crystal, symmetry, theory, remark, net magnetic moment [μB per atom], experiment
tetragonal UPS, "P4/nmm, tetragonal", LDA, the magnetic order is undecided, 0.00, "saturation moment per atom = 0.3433 μB (single crystal, 20 K, vibrating-sample magnetometry)"
orthorhombic calcium nickel gallium silicide (Ca₂Ni₂GaSi₃), "Amm2, orthorhombic", r2SCAN, -, 0.00, -
orthorhombic Cs₂LiSbS₄, "Fddd, orthorhombic", PBE, -, 0.00, -
monoclinic magnesium sulfide (Mg₂S₅), "Pc, monoclinic", r2SCAN, -, 0.00, -
monoclinic potassium manganese chloride (K₂Mn₅Cl₁₂), "C2/m, monoclinic", r2SCAN+U+rVV10, the magnetic order is undecided, 0.00, -
monoclinic lanthanum manganese gallium oxide (La₂MnGaO₆), "C2/m, monoclinic", r2SCAN+U, the magnetic order is undecided, 0.40, -
tetragonal strontium yttrium niobium oxide (Sr₂YNbO₆), "I4mm, tetragonal", r2SCAN, -, 0.00, -
hexagonal samarium rhodium boride (SmRh₃B₂), "P6/mmm, hexagonal", r2SCAN, 4f moments left out, 0.00, -